F-43m TiPtSn(110) on F-43m InAs(110); r2SCAN+rVV10; work of separation 2.22 J/m^2; closest atomic contact across the interface 2.63 angstrom; interface dipole 0.437 eV
Cd₂HgO₃ [No. 166]; DFT-r2SCAN; atomic volume 15 A^3/atom
Pm-3m MgAg(110) on F-43m SiGe(110); r2SCAN+rVV10 with HSE06 band edges (remark: this method failed a lab check: a barrier's change between two metals on one substrate); n-type Schottky barrier height 0.732 eV; p-type Schottky barrier height 0.276 eV
β-In0.25Ga1.75O3/β-In0.5Ga1.5O3 on β-In0.25Ga1.75O3(010); a dielectric-dependent hybrid + spin-orbit coupling; conduction-band edge of the second layer above that of the first layer -0.231 eV; calculated band gap Eg of the first layer 4.75 eV; calculated band gap Eg of the second layer 4.45 eV
junction between InAs₀.₁₂₅Sb₀.₈₇₅ and In₀.₉₃₇₅Al₀.₀₆₂₅Sb (substrate: In₀.₉₃₇₅Al₀.₀₆₂₅Sb(001)); HSE06 + spin-orbit coupling (remark: a layer has next to no gap); conduction-band edge of the second layer above that of the first layer 0.248 eV; valence-band edge of the first layer above that of the second layer 0.00781 eV; calculated band gap Eg of the first layer -0.0626 eV; calculated band gap Eg of the second layer 0.193 eV
TbPO₄(110) grown on ZnO(112̄0); r2SCAN+rVV10; work of separation 0.764 J/m^2; closest atomic contact across the interface 1.98 angstrom; interface dipole 0.403 eV
P-62m TaN(10-10) on Fm-3m MgO(100), fit 2; r2SCAN+rVV10; closest atomic contact across the interface 2.12 angstrom
Li(100) grown on Pd₄Se(001); r2SCAN+rVV10; closest atomic contact across the interface 2.40 angstrom
SrTiO₃(100)/ZrSe₃(001) heterointerface, lattice match 2; r2SCAN+rVV10 with HSE06 band edges; valence-band edge of the film above that of the substrate -1.03 eV; conduction-band edge of the film above that of the substrate 1.36 eV
Y₄C₅(110) grown on Lu₂Ti₂O₇(100); r2SCAN+rVV10; closest atomic contact across the interface 2.16 angstrom; interface dipole -1.63 eV
monolayer PdS2 on PdTe2; r2SCAN+rVV10 with HSE06 band edges (remark: this method failed a lab check: a barrier's change between two contacts, against spectra); n-type Schottky barrier height 0.707 eV; p-type Schottky barrier height 1.53 eV
C40 tantalum digermanide, compare: mixture; DFT-PBEsol; V0 (PBEsol) 15.81 A^3/atom; energy of formation ΔEf (GGA-PBEsol) -0.322 eV atom⁻¹; vs measured: volume = 15.79 Å³/atom (diffraction)
KI(110) grown on CuGaTe₂(110); r2SCAN+rVV10; work of separation 0.240 J/m^2; closest atomic contact across the interface 2.76 angstrom; interface dipole -0.994 eV
Os₂La₅O₁₂ [No. 12]; DFT-r2SCAN; atomic volume 15 A^3/atom
I-42d SiO2(001) on R-3 CaMgC2O6(10-14), fit 2; r2SCAN+rVV10 with HSE06 band edges; valence-band edge of the film above that of the substrate -0.859 eV; conduction-band edge of the film above that of the substrate -0.229 eV
F-43m InP(110) on I4/mmm XeF2(101); r2SCAN+rVV10 with HSE06 band edges; valence-band edge of the film above that of the substrate 2.15 eV; conduction-band edge of the film above that of the substrate -0.345 eV
junction between β-Al₀.₂₅Ga₁.₇₅O₃ and β-Al₀.₇₅In₀.₅Ga₀.₇₅O₃ (substrate: β-Ga₂O₃(2̄01)); a dielectric-dependent hybrid + spin-orbit coupling (remark: this method failed a lab check: barrier for holes); valence-band edge of the first layer above that of the second layer -0.322 eV
SrTiO₃(100) grown on NaMgAs(001); r2SCAN+rVV10; work of separation 0.786 J/m^2; closest atomic contact across the interface 2.32 angstrom; interface dipole 0.769 eV
CaAgP(0001) grown on SrZnO₂(001), lattice match 3; r2SCAN+rVV10; work of separation 1.26 J/m^2; closest atomic contact across the interface 2.25 angstrom; interface dipole -0.209 eV
Fm-3m LiH(100) on P-4m2 InGaAs2(112) [zincblende (110)]; r2SCAN+rVV10 with HSE06 band edges; valence-band edge of the film above that of the substrate -2.17 eV; conduction-band edge of the film above that of the substrate 1.23 eV
Fm-3m SrS(100) on Pbam PbZrO3(001); r2SCAN+rVV10 with HSE06 band edges; valence-band edge of the film above that of the substrate 1.08 eV; conduction-band edge of the film above that of the substrate 0.965 eV
P-4m2 InGaSb2(100) [zincblende (110)] on F-43m InSb(110); r2SCAN+rVV10; work of separation 1.16 J/m^2; closest atomic contact across the interface 2.67 angstrom; interface dipole 0.111 eV
GaTi₂Ge₃ [No. 38]; DFT-r2SCAN; W_adh with Ru(0001) (DFT, r²SCAN) 3.13 J/m^2; adhesion-to-cohesion ratio for contact with ruthenium (0001) at the r²SCAN level 0.556
P63/mmc La(0001) on Pm-3m CsPbF3(100), fit 2; r2SCAN+rVV10 with HSE06 band edges (remark: this method failed a lab check: a barrier's change between two metals on one substrate); n-type Schottky barrier height 0.981 eV; p-type Schottky barrier height 1.78 eV
Na(110) grown on HfH₂(101); r2SCAN+rVV10; work of separation 0.803 J/m^2; closest atomic contact across the interface 2.39 angstrom; contact potential difference Φ(film) − Φ(substrate) -0.886 eV
Zr(0001) contact on Sb₂Se₃(100); r2SCAN+rVV10 with HSE06 band edges (remark: this method failed a lab check: a barrier's change between two metals on one substrate); n-type Schottky barrier height 0.490 eV; p-type Schottky barrier height 0.851 eV
LaTe(100) grown on CdCl₂(0001); r2SCAN+rVV10 (remark: this method failed a lab check: work of separation); work of separation 0.343 J/m^2
LaTaO₄(100)/Si₃Ge(112) [diamond structure (110)] heterointerface; r2SCAN+rVV10 with HSE06 band edges; valence-band edge of the film above that of the substrate -4.32 eV; conduction-band edge of the film above that of the substrate -0.147 eV
a-P₀.₈Ga₀.₂O₂.₃/GaN gate stack; r2SCAN with hybrid band edges (remark: a learned potential made the glass); valence band offset (barrier for holes from the semiconductor into the insulator) 1.30 eV
Ir/a-SiO₂ stack; DFT-r2SCAN (remark: a learned potential made the glass); gate electrode EWF 4.88 eV; vacuum work function of the electrode cleaved from the insulator 5.23 eV; unrelaxed interfacial separation energy per unit area 0.591 J/m^2
TiRu(111) grown on YNbO₄(010); r2SCAN+rVV10 (remark: this method failed a lab check: work of separation); work of separation 1.77 J/m^2
OsRe on amorphous HfO2; DFT-r2SCAN (remark: a learned potential made the glass; this method failed a lab check: effective work function on HfO₂); gate electrode EWF 4.23 eV